With PET-MAD-S 1.6 (machine-learned potential), we obtain for Cu2PbGeSe4 (I-4) an average volume per atom of 25.4 Å^3/atom.

Measurements on unstrained ZnO (P63mc) find a band gap of 3.2 eV (bulk). Calculations on wurtzite zinc oxide (+4.5% shear strain between [11-20] and [0001]) with GW (G₀W₀@PBE) yield a calculated smallest direct gap of 2.053 eV.

Calculations on AlPO4 (aluminum phosphate) (I-4, tetragonal) with DFT-PBEsol yield a conduction-band effective mass of 0.57 m_0.

With PET-OMat-S (machine-learned potential), we obtain for NbMoCN (R3m) (-1% biaxial strain in the (0001) plane) an elastic strain energy of 3.253 meV per atom and an average in-plane stress (σ_xx + σ_yy)/2 (tensile > 0) of -4.738 GPa.

Calculations on Hf2GeTiO8 (C222) (on the lattice of Hf2ZrTiO8) with DFT-HSE06 yield a calculated smallest direct gap of 4.403 eV.

With DFT-PBEsol, we obtain for WMo6C7 (P-6m2) an average volume per atom of 10.2 Å^3/atom.

Calculations on LiAlCr4S8 (F-43m, cubic) with DFT-PBE yield a magnetic moment per atom of 0.86 μB per atom.

In experiments on AlAs (F-43m), the highest zone-centre phonon is 363 cm⁻¹ (zinc blende, Raman). With DFT-PBE, we obtain for zinc-blende aluminum arsenide (remark: without LO-TO splitting) a highest Γ-point phonon frequency of 346 cm-1.